DFT results

- HfNb2N [P4/nmm], +1% (001) biaxial strain: DFT (PBEsol) volume per atom 14.9 Å3/atom
- BiAsSe2Te [P2_1/m], at 3 GPa: PET-OMAD-S+D3(BJ) (machine-learned potential) volume per atom 24.1 Å3/atom
- Zr2TiSnS6Se2 [Cm]: r2SCAN+D3(BJ) volume per atom 22.9 Å3/atom
- Na2Li2BaP2 [R-3m]: DFT-LDA volume per atom 21.0 Å3/atom
- LuSF [P4/nmm]: Hartree-Fock+SOC volume per atom 16.6 Å3/atom [experiment: LuSF (R-3m): volume 18.72 Å³/atom (diffraction)]
- δ′-NbN [P63/mmc], +1.6% uniaxial strain along [0001]: DFT (r2SCAN) volume per atom 10.8 Å3/atom [experiment: unstrained NbN (P63/mmc): volume 10.55 Å³/atom (diffraction)]
- Sc3Pb [Pm-3m]: DFT (r2SCAN) volume per atom 23.6 Å3/atom
- Ir2NiSi6 [P-3m1]: hybrid DFT (HSE06) volume per atom 14.4 Å3/atom
- GaAl3N4 [R-3m], +1.5% uniaxial strain along [1-100]: PET-OMat-S (machine-learned potential) volume per atom 8.8 Å3/atom
- ScAlN2 [C2/m], +1% uniaxial strain along [100]: DFT (PBEsol) volume per atom 9.9 Å3/atom
- cubic VC: GFN1-xTB (tight binding) volume per atom 8.8 Å3/atom [experiment: volume 9.14 Å³/atom (diffraction)]
- CuAg2 [Fmmm]: HISS (remark: doubtful: the cells may differ in a second way, such as a distortion that only some of them made, so their differences needn't come from the stated change) volume per atom 15.9 Å3/atom
- Rb2KPdCl5F [Cm]: hybrid DFT (HSE06) volume per atom 28.0 Å3/atom
- PtNi2Al [I-4m2]: DFT (PBEsol) volume per atom 12.3 Å3/atom
- ZrCo2P2 [P-3m1], at 3 GPa: hybrid DFT (HSE06) volume per atom 13.4 Å3/atom
- NaLi2P [Fm-3m]: mBEEF volume per atom 14.6 Å3/atom
- Y2InGe [Amm2]: DFT (r2SCAN) volume per atom 25.4 Å3/atom
- BaZnO2 [Cmcm], -1% (010) biaxial strain: DFT (PBEsol) volume per atom 14.9 Å3/atom [experiment: unstrained BaZnO2 (P3121): volume 16.84 Å³/atom (diffraction)]
- Sr2IrPtN2 [Pmmm]: DFT (r2SCAN) volume per atom 18.7 Å3/atom
- ordered In0.2Al0.8P0.2As0.8 [R3m], uniaxial strain ∥ [0001]: -0.75%: SevenNet-l3i5 (machine-learned potential) volume per atom 24.0 Å3/atom
- ordered Ga2.5Al0.5NAs2 [P3m1]: DFT (PBEsol) volume per atom 18.7 Å3/atom
- L12 Ni3Pd [Pm-3m]: DFT (PBEsol) volume per atom 11.5 Å3/atom
- Co2TaSi2 [Fmmm]: SCAN volume per atom 12.3 Å3/atom
- CsK2Sb [Fm-3m], -3% biaxial strain in the (001) plane: BEEF-vdW volume per atom 42.2 Å3/atom